Thermal expansion at 300 K: calculated and measured

Lu3Al5O12 (Ia-3d)
- experiment: 8.8 10⁻⁶/K (ceramic)
- calculated, r2SCAN: 6.7 10⁻⁶/K

cubic BAs
- experiment: 4.2 10⁻⁶/K (zinc blende, 300 to 773 K, powder XRD)
- calculated, PBE: 4.346 10⁻⁶/K
- calculated, PET-OMAD-S (machine-learned potential): 3.939 10⁻⁶/K
- calculated, r2SCAN: 4.3 10⁻⁶/K
- calculated, LDA: 3.794 10⁻⁶/K
- calculated, PBEsol: 3.963 10⁻⁶/K

NiO (Fm-3m)
- experiment: 9.98 10⁻⁶/K (298 K, provisionally recommended instantaneous coefficient)
- experiment: 14 10⁻⁶/K
- experiment: 13.5 10⁻⁶/K (NaCl type, mean coefficient on heating, labelled alpha-1000)
- calculated, r2SCAN: 10.2 10⁻⁶/K
- calculated, a learned potential, quasi-harmonic to first order, on a structure that the potential relaxed and DFT didn't: 9.4 10⁻⁶/K
- calculated, r2SCAN+U: 9.8 10⁻⁶/K
- calculated, r2SCAN, quasi-harmonic to first order: 9.8 10⁻⁶/K
- calculated, r2SCAN+U, quasi-harmonic to first order: 9.8 10⁻⁶/K

tetragonal YC2 (I4/mmm)
- experiment: 7 10⁻⁶/K (293 to 1273 K)
- experiment: 11.1 10⁻⁶/K (298 K)
- calculated, r2SCAN, quasi-harmonic to first order: 10.1 10⁻⁶/K
- calculated, r2SCAN: 10.1 10⁻⁶/K

hcp Hf (P63/mmc)
- experiment: 5.9 10⁻⁶/K (polycrystal, 298 K, CRC Handbook value)
- experiment: 6.1 10⁻⁶/K (293 to 673 K, mean over range)
- experiment: 6.12 10⁻⁶/K (298 K)
- experiment: 6 10⁻⁶/K (97.0 wt% Hf)
- calculated, PBE: 7.077 10⁻⁶/K
- calculated, PET-OMAD-S (machine-learned potential): 7.683 10⁻⁶/K
- calculated, r2SCAN: 6.4 10⁻⁶/K
- calculated, PBEsol: 6.42 10⁻⁶/K

Nb2CAs MAX phase (P63/mmc)
- experiment: 7.3 10⁻⁶/K (polycrystal, 298 to 1473 K, dilatometry)
- experiment: 5.5 10⁻⁶/K (average over a and c axes, high-temperature diffraction)
- calculated, PBEsol: 5.8 10⁻⁶/K
- calculated, PET-OMAD-S (machine-learned potential): 5.112 10⁻⁶/K

face-centered cubic Au
- experiment: 14.2 10⁻⁶/K (at STP)
- experiment: 14.3 10⁻⁶/K (face-centred cubic, 300 K, literature experimental value)
- experiment: 14 10⁻⁶/K (fcc, 273 to 373 K)
- calculated, LDA: 13.45 10⁻⁶/K
- calculated, r2SCAN: 17.97 10⁻⁶/K
- calculated, PBEsol: 14.55 10⁻⁶/K
- calculated, PBE: 18.57 10⁻⁶/K
- calculated, PET-OMAD-S (machine-learned potential): 16.81 10⁻⁶/K

cubic Dy2O3
- experiment: 8.13 10⁻⁶/K (polycrystal, 298 to 1273 K, interferometric dilatometry)
- experiment: 7.74 10⁻⁶/K
- calculated, r2SCAN: 6.3 10⁻⁶/K

LBO (LiB3O5)
- experiment: -71 10⁻⁶/K (minimum principal value, strongly anisotropic)
- experiment: 101 10⁻⁶/K (maximum principal value, strongly anisotropic)
- calculated, r2SCAN: 7.8 10⁻⁶/K
- calculated, r2SCAN, quasi-harmonic to first order: 7.6 10⁻⁶/K

C54 TiSi2 (Fddd)
- experiment: 12.5 10⁻⁶/K
- calculated, PET-OMAD-S (machine-learned potential): 10.41 10⁻⁶/K
- calculated, PBEsol: 8.883 10⁻⁶/K
- calculated, r2SCAN: 9.6 10⁻⁶/K

omega-Ti
- experiment: 8.36 10⁻⁶/K (polycrystal, 300 K, X-ray diffraction)
- calculated, r2SCAN: 10.1 10⁻⁶/K
- calculated, PBEsol: 8.444 10⁻⁶/K
- calculated, PET-OMAD-S (machine-learned potential): 14.02 10⁻⁶/K

cristobalite-type BPO4
- experiment: 9 10⁻⁶/K (298 to 1273 K)
- experiment: 9.4 10⁻⁶/K (powder, 298 to 1173 K, high-temperature X-ray diffraction)
- calculated, PET-OMAD-S (machine-learned potential): 3.54 10⁻⁶/K
- calculated, first-order quasi-harmonic phonons in HSE06 (with r2SCAN's k-mesh correction): 6 10⁻⁶/K
- calculated, r2SCAN: 6.638 10⁻⁶/K
- calculated, PBEsol, fully quasi-harmonic: 6.6 10⁻⁶/K
- calculated, PBEsol, quasi-harmonic to first order: 6.5 10⁻⁶/K
- calculated, fully quasi-harmonic phonons in HSE06 (with r2SCAN's k-mesh correction): 6.1 10⁻⁶/K
- calculated, PBEsol: 7.263 10⁻⁶/K

Zr2BS (P63/mmc)
- experiment: 7.64 10⁻⁶/K (polycrystal, 99.03% dense, 295 to 1473 K)
- calculated, PBEsol, fully quasi-harmonic: 7 10⁻⁶/K
- calculated, PBEsol, quasi-harmonic to first order: 6.8 10⁻⁶/K

Os (P63/mmc)
- experiment: 4.6 10⁻⁶/K (hcp, 273 to 373 K)
- calculated, r2SCAN: 4.819 10⁻⁶/K
- calculated, PET-OMAD-S (machine-learned potential): 3.755 10⁻⁶/K
- calculated, PBE: 5.122 10⁻⁶/K
- calculated, PBEsol: 4.717 10⁻⁶/K

theta-CuAl2
- experiment: 16.1 10⁻⁶/K
- calculated, PET-OMAD-S (machine-learned potential): 18.18 10⁻⁶/K
- calculated, PBEsol: 14.8 10⁻⁶/K
- calculated, r2SCAN: 14.7 10⁻⁶/K

D022 TiAl3 (I4/mmm)
- experiment: 13.5 10⁻⁶/K
- calculated, a learned potential, quasi-harmonic to first order, on a structure that the potential relaxed and DFT didn't: 11.5 10⁻⁶/K
- calculated, PBEsol, fully quasi-harmonic: 11.5 10⁻⁶/K
- calculated, PBEsol, quasi-harmonic to first order: 11 10⁻⁶/K
- calculated, PBEsol: 10.55 10⁻⁶/K
- calculated, PET-OMAD-S (machine-learned potential): 13.33 10⁻⁶/K
- calculated, r2SCAN: 10.3 10⁻⁶/K